First-principles data

- HgPt (space group R3̄m): r2SCAN cell volume per atom 18 Å^3/atom [observed: HgPt (P4/mmm): volume 16.88 Å³/atom (diffraction)]
- elpasolite Cs2LiYCl6 (space group Fm-3m): r2SCAN+rVV10 cell volume per atom 28 Å^3/atom [observed: volume 28.82 Å³/atom (diffraction)]